Calculated properties

| formula | symmetry | system | functional | remark | result | experimental value |
|---|---|---|---|---|---|---|
| Na2LiSbO4 | P-6m2 | zinc substitutional on lithium (Zn(Li)), -1% biaxial strain in the (0001) plane (indexed on the ordered cell), 1 in 4 | SCAN | - | calculated widest gap near the Fermi level 0.307 eV; calculated gap between filled and empty levels 0.000 eV | - |
| hexagonal CsMgCl3 | P63/mmc | neutral Cs vacancy, 30-atom cell | HSE03 | - | calculated widest gap near the Fermi level 6.108 eV; calculated gap between filled and empty levels 0.111 eV; net spin moment of the cell 1 μB; largest spin moment on one atom 0.058 μB | undoped CsMgCl3 (P63/mmc): band gap = 8.5 eV |
| ordered Hf0.5Zr0.5Se2 | I-4m2 | - | hybrid DFT (HSE06) | - | calculated widest gap near the Fermi level 0.464 eV; calculated gap between filled and empty levels 0.464 eV | - |
| HfNF | F-43m | - | DFT (r2SCAN) | - | calculated widest gap near the Fermi level 4.374 eV; calculated gap between filled and empty levels 4.374 eV | - |
| ordered Cd0.5Zn0.5S | R3m | - | DFT (LDA) | - | calculated widest gap near the Fermi level 1.439 eV; calculated gap between filled and empty levels 1.439 eV | - |
| ordered Cd0.5Zn0.5Te | P3m1 | - | DFT (r2SCAN) | - | calculated widest gap near the Fermi level 1.220 eV; calculated gap between filled and empty levels 1.220 eV | - |
| Al5PAs4 | Cm | - | HSE06@PBE | - | calculated widest gap near the Fermi level 2.086 eV; calculated gap between filled and empty levels 2.086 eV | - |
| GeO2 | I4_1/amd | phosphorus substitutional on oxygen (P(O)), 1 out of 20 | PBE0@PBE | - | calculated widest gap near the Fermi level 2.814 eV; calculated gap between filled and empty levels 2.814 eV; net spin moment of the cell 1 μB; largest spin moment on one atom 0.338 μB | undoped GeO2 (rutile, P42/mnm): band gap = 4.68 eV |
| K2PtCl4 | P4/mmm | - | PBE0@PBE | - | calculated widest gap near the Fermi level 3.987 eV; calculated gap between filled and empty levels 3.987 eV | - |
| ordered AlTe0.25Se0.5S0.25 | P3m1 | - | HSE06@PBE | - | calculated widest gap near the Fermi level 1.172 eV; calculated gap between filled and empty levels 1.172 eV | - |
| ordered Ge0.75Si0.25 | R3m | gallium substitutional on germanium (Ga(Ge)) (next to 1 Ge and 3 Si), 1 out of 21 | DFT (r2SCAN) | - | calculated widest gap near the Fermi level 0.538 eV; calculated gap between filled and empty levels 0.000 eV | - |
| ordered Ga0.25Sc0.75N | Pmmm | neutral vacancy on the nitrogen sublattice (V(N)) (site 2 of 3), supercell size: 32 atoms | mBJ | - | calculated widest gap near the Fermi level 0.991 eV; calculated gap between filled and empty levels 0.000 eV | - |
| ReO3-type AlF3 | - | - | vdW-DF-C09 | - | calculated widest gap near the Fermi level 7.383 eV; calculated gap between filled and empty levels 7.383 eV | AlF3 (R-3c): band gap = 11.0 eV (approximate value) |
| ordered Ge0.125Si0.875 | Cm | - | DFT-PBE | - | calculated widest gap near the Fermi level 0.554 eV; calculated gap between filled and empty levels 0.554 eV | - |
| InAl2P3 | Cm | hafnium substitutional on indium (Hf(In)) (site 2 of 2), 1 out of 6 | hybrid DFT (HSE06) | - | calculated widest gap near the Fermi level 1.679 eV; calculated gap between filled and empty levels 0.628 eV | - |
| ordered Sn0.5Si0.5O2 | I4_1/amd | - | HSE06@PBE | - | calculated widest gap near the Fermi level 3.723 eV; calculated gap between filled and empty levels 3.723 eV | - |
| ordered Ga0.5Al1.5O3 | R3 | - | HSE06+D3(BJ) | - | calculated widest gap near the Fermi level 6.714 eV; calculated gap between filled and empty levels 6.714 eV | Ga0.5Al1.5O3 (alloy, R-3c): band gap = 7.88 eV (film, XPS energy-loss onset) |
| Mo2SSe3 | Pmn21 | - | GFN1-xTB (tight binding) | doubtful: it relaxed to a cell whose proportions differ from the given one's by over 8% | calculated widest gap near the Fermi level 1.032 eV; calculated gap between filled and empty levels 1.032 eV | - |
| AlBN2 | - | two-dimensional crystal | hybrid DFT (HSE06) | - | calculated widest gap near the Fermi level 4.586 eV; calculated gap between filled and empty levels 4.586 eV | - |
| CdHg2Se3 | P3m1 | neutral mercury-on-selenium antisite defect (Hg(Se)) (next to 4 Hg), supercell size: 24 atoms | hybrid DFT (HSE06) | - | calculated widest gap near the Fermi level 0.722 eV; calculated gap between filled and empty levels 0.185 eV | - |
| MgFe2O4 | Imma | Zn substituting for Mg, 1 in 4 | HSE03 | - | calculated widest gap near the Fermi level 2.495 eV; calculated gap between filled and empty levels 2.495 eV; net spin moment of the cell 0.000 μB; largest spin moment on one atom 4.207 μB | - |
| ScAl2GaO6 | R3 | neutral scandium-on-gallium antisite defect (Sc(Ga)), supercell size: 40 atoms | HSEsol | - | calculated widest gap near the Fermi level 6.492 eV; calculated gap between filled and empty levels 6.492 eV | - |
| SnSi2Ge3 | P3m1 | - | PBEsol0 | - | calculated widest gap near the Fermi level 0.370 eV; calculated gap between filled and empty levels 0.370 eV | - |
| Ba3W2O9 | R-3c | lead substitutional on barium (Pb(Ba)), 1 out of 6 | HSE06@PBE | - | calculated widest gap near the Fermi level 5.184 eV; calculated gap between filled and empty levels 5.184 eV | - |
| ScCdAlO4 | R3m | neutral cadmium-on-scandium antisite defect (Cd(Sc)), supercell size: 28 atoms | hybrid DFT (HSE06) | - | calculated widest gap near the Fermi level 2.921 eV; calculated gap between filled and empty levels 0.218 eV; net spin moment of the cell 1 μB; largest spin moment on one atom 0.167 μB | - |
| TiSiO4 | Cmmm | neutral Ti vacancy, 24-atom cell | HSE03 | - | calculated widest gap near the Fermi level 1.903 eV; calculated gap between filled and empty levels 0.000 eV; largest spin moment on one atom 0.646 μB | - |
| Ge2SiN4 | R3m | neutral vacancy on the nitrogen sublattice (V(N)) (site 3 of 4), supercell size: 28 atoms | DFT-PBE | - | calculated widest gap near the Fermi level 1.021 eV; calculated gap between filled and empty levels 0.000 eV | - |
| K2GeAs2 | Ibam | - | DFT-PBEsol | - | calculated widest gap near the Fermi level 0.812 eV; calculated gap between filled and empty levels 0.812 eV | - |
| Hf2Zr2SnS10 | P-3m1 | neutral zirconium-on-hafnium antisite defect (Zr(Hf)), supercell size: 45 atoms | PBE+D3(BJ) | doubtful | calculated widest gap near the Fermi level 0.763 eV | - |
| Ga3Al2As5 | Cm | Cd substituting for Ga (site 1 of 3), 1 in 9 | DFT (LDA) | doubtful | calculated widest gap near the Fermi level 0.270 eV | Al0.40Ga0.60As (alloy, F-43m): band gap = 1.92 eV (film, 296 K, band-edge photoluminescence peak energy, composition by AES) |
| Ga2AlN3 | Cmc2_1 | neutral gallium-on-aluminum antisite defect (Ga(Al)), supercell size: 24 atoms | HSE06@PBE | - | calculated widest gap near the Fermi level 3.861 eV; calculated gap between filled and empty levels 3.861 eV | Ga2AlN3 (alloy, P63mc): band gap = 4.09 eV (film, photoluminescence peak) |
| LiAgGa2Te4 | I-4 | potassium substitutional on silver (K(Ag)), 1 out of 4 | PBE0@PBE | - | calculated widest gap near the Fermi level 2.447 eV; calculated gap between filled and empty levels 2.447 eV | - |